DFT results

Within PET-OMat-S (machine-learned potential), the Ga3AsSb2(100) surface [I-4m2, No. 119] (4.2 Å film) is found to have a surface energy of 0.38 J/m2.
Ta3NbV2N6 [P3, No. 143] was studied in DFT (PBE), where its density equals 10.42 g/cm³, its mean distance to the nearest neighbour equals 2.038 Å, its lattice constant a equals 5.144 Å, its lattice constant c equals 5.715 Å, its mean distance from V to its 3 nearest neighbours equals 2.032 Å and its mean distance from Nb to its 3 nearest neighbours equals 2.023 Å.
TiIrSi2 [P21/m, No. 11] was studied in r2SCAN+rVV10, where its density of states within about 0.2 eV of the Fermi level equals 0.479 states/eV per atom.
Within PBE+D3(BJ), silicon incorporated on the arsenic sublattice (Si_As) in InAs (indium arsenide) (1 in 16) (remark: doubtful: it includes the strain energy of another functional's geometry) is found to have a substitution energy of 1.39 eV.
Sb substituting for Si in zinc-blende SiGe [F-43m] (1 in 16) was studied in DFT-LDA, where its substitution energy equals 0.88 eV.
Within DFT (PBE), a neutral P vacancy in In2PSb [P3m1] (36-atom cell, from the pure elements) is found to have a defect formation energy of 1.71 eV.
Platinum incorporated on the copper sublattice (Pt_Cu) in AgCuAl6 [P4/mmm, No. 123] (1 in 4) was studied in DFT-LDA, where its lattice constant a equals 5.570 Å, its lattice constant c equals 3.934 Å, its mean distance from the doped site to its 12 nearest neighbours equals 2.766 Å and its change in volume per atom equals 0.127 %.
Within DFT (PBEsol), SrBi2O6 [P-31m, No. 162] is found to have a volume of 16.0 Å³/atom. Measurements on SrBi2O6 (P-31m) find a volume of 15.77 Å³/atom (diffraction).
Within DFT-LDA, a neutral vacancy on the oxygen sublattice (V_O) in scheelite-type calcium selenate (24-atom cell) is found to have a computed widest gap near the Fermi level of 2.777 eV and a computed gap between filled and empty levels of 2.777 eV.
Within GFN1-xTB (tight binding), HfSi2N4 [Pm] is found to have a computed band gap of 1.57 eV.
In2ScGaZn2O8 [Pm] was studied in DFT (PBEsol), where its density equals 5.931 g/cm³, its mean distance to the nearest neighbour equals 1.994 Å, its lattice constant a equals 5.801 Å, its lattice constant b equals 3.346 Å, its lattice constant c equals 8.911 Å and its β of the conventional cell equals 102.6 °.
Within SevenNet-0+D3(BJ) (machine-learned potential), a neutral vacancy on the tin sublattice (V_Sn) (next to 3 S and 3 Se) in Sn3GeS4Se4 [P-3m1, No. 164] (36-atom cell, from the pure elements) (remark: doubtful) is found to have a defect formation energy of 2.03 eV.
NbCo3 [P63/mmc] was studied in MACE-MPA-0 (machine-learned potential), where its energy of formation equals -0.15 eV/atom. Experimentally, NbCo3 (phase not stated) has a formation enthalpy of -14.1 kcal/mol (298 K).
Within r2SCAN meta-GGA, a neutral vacancy on the ruthenium sublattice (V_Ru) (site 2 of 3) in Ru3Ir5 [Amm2, No. 38] (32-atom cell) is found to have a density of states within about 0.4 eV of the Fermi level of 0.979 states/eV per atom.
the titanium dioxide-II(010) surface (5.6 Å film) was studied in MACE-MPA-0 (machine-learned potential), where its surface energy equals 0.68 J/m2. Measurements on TiO2 (rutile, P42/mnm) find a mean surface energy of 2.2 J/m² (surface enthalpy).
Bismuth incorporated on the selenium sublattice (Bi_Se) (site 1 of 3) in W3MoS5Se3 [Cm, No. 8] (1 in 6) was studied in DFT-LDA (remark: doubtful), where its net spin moment of the cell equals 0.345 μB and its largest spin moment on one atom equals 0.082 μB.
the BiCuSeO(100) surface [P4/nmm, No. 129] (3.9 Å film) was studied in vdW-DF-cx, where its ionization energy equals 3.86 eV.
A sheet of GaS was studied in DFT (PBE), where its ionization energy equals 6.22 eV.
the wurtzite cadmium selenide(10-10) surface (3.7 Å film) was studied in rSCAN, where its electron affinity equals 3.73 eV. Experiment gives CdSe (hexagonal, P63mc) an electron affinity of 4.95 eV.
the Ni2GaAl2(11-20) surface [P3m1, No. 156] (6.0 Å film) was studied in DFT (PBEsol) (remark: doubtful), where its density of states within about 0.2 eV of the Fermi level equals 0.486 states/eV per atom.
HfZrAlN3 [C2, No. 5] was studied in DFT (PBEsol), where its computed band gap equals 0.00 eV.
Within DFT (PBEsol), the (110) surface of Au2CuSn [P4mm] (7.5 Å film) is found to have a mean distance to the nearest neighbour of 2.697 Å, a distance between the film's outermost nuclei of 5.371 Å and a shortest distance between two atoms of 2.653 Å.
Within PBE+D4, Cs substituting for Ba in Ba2Ag2PBi [P-6m2] (5.56% Cs) is found to have a density of states within about 0.4 eV of the Fermi level of 0.089 states/eV per atom.
the PtNiGe(100) surface [I-4m2, No. 119] (3.9 Å film) was studied in DFT (PBEsol), where its density of states within about 0.2 eV of the Fermi level equals 0.668 states/eV per atom.
Within DFT-LDA, the (0001) face of Hf (hafnium) [P6/mmm, No. 191] (7.1 Å film) is found to have a mean distance to the nearest neighbour of 2.832 Å, a distance between the film's outermost nuclei of 5.734 Å and a shortest distance between two atoms of 2.806 Å.
Within DFT (PBE), the InGaNAs(11-20) surface [P3m1, No. 156] (3.7 Å film) is found to have an electron affinity of 3.83 eV.
A neutral vacancy on the niobium sublattice (V_Nb) in TaNbC [C2/m, No. 12] (under +1.5% of biaxial strain in the (11-20) plane, 24-atom cell, from the pure elements) was studied in DFT (PBE), where its defect formation energy equals 4.72 eV.
Within DFT (PBE), indium incorporated on the niobium sublattice (In_Nb) in NbTa3O8 [P4/mmm, No. 123] (1 in 4) (remark: doubtful) is found to have a substitution energy of -0.86 eV.
Within r2SCAN meta-GGA, SrLaSn8 [Amm2, No. 38] is found to have a density of states within about 0.4 eV of the Fermi level of 0.461 states/eV per atom.
Within DFT (PBE), a two-dimensional structure of MoS2 (molybdenum disulfide) is found to have an ionization energy of 5.94 eV.
Zn substituting for Al in AlB2P3 [P3m1] (1 in 4) was studied in PET-OMat-S (machine-learned potential), where its substitution energy equals 0.35 eV.
the SnSi2CGe2(100) surface [Imm2, No. 44] (5.8 Å film) was studied in DFT (PBE), where its work function equals 4.73 eV.